First-principles data

Calculations on LiLu₂O₂N (space group No. 164) with r2SCAN meta-GGA yield a ΔH_f of -2.76 eV/atom.

With r2SCAN meta-GGA, we obtain for ZnGeN2 (space group Pmc21) a ΔH_f of -0.31 eV/atom.

With r2SCAN+rVV10, we obtain for Nb₃O₄N₂Br (space group No. 25) a ΔH_f of -1.86 eV/atom.

Calculations on Ni₂HfTe₂ (space group No. 164) with GGA-PBE yield a ΔH_f of -0.47 eV/atom.

Calculations on LiZnBO₃ (space group No. 15) with r2SCAN meta-GGA yield a ΔH_f of -2.26 eV/atom.

As measured, ScSb (Fm-3m) has a formation enthalpy of -224 kJ/mol (298 K, direct synthesis calorimetry). With r2SCAN+rVV10, we obtain for rock-salt ScSb (space group No. 225) a ΔH_f of -1.13 eV/atom.

Calculations on BaSnH (space group Cmcm) with r2SCAN+rVV10 yield a ΔH_f of -0.66 eV/atom.

Calculations on YRhGeH (space group P4/nmm) with r2SCAN meta-GGA yield a ΔH_f of -0.92 eV/atom.

With r2SCAN+rVV10, we obtain for CuZnCl₃ (space group No. 167) a ΔH_f of -1.04 eV/atom.

With r2SCAN meta-GGA, we obtain for BaCu2S2 (space group I4/mmm) a ΔH_f of -1.11 eV/atom.

With r2SCAN meta-GGA, we obtain for Cd₄AlPS₄ (space group No. 82) a ΔH_f of -0.78 eV/atom.

With vdW-DF-cx, we obtain for Sn₄As₂Te (space group No. 166) a ΔH_f of -0.13 eV/atom.

Calculations on CsRbPdC₂ (space group No. 156) with r2SCAN+rVV10 yield a ΔH_f of -0.03 eV/atom.

With r2SCAN meta-GGA, we obtain for AuSb (space group No. 225) a ΔH_f of -0.02 eV/atom.

With r2SCAN meta-GGA, we obtain for CaPO3F (space group C2/m) a ΔH_f of -3.07 eV/atom.

Calculations on BaPtSn (space group P-6m2) with GGA-PBEsol yield a ΔH_f of -0.73 eV/atom.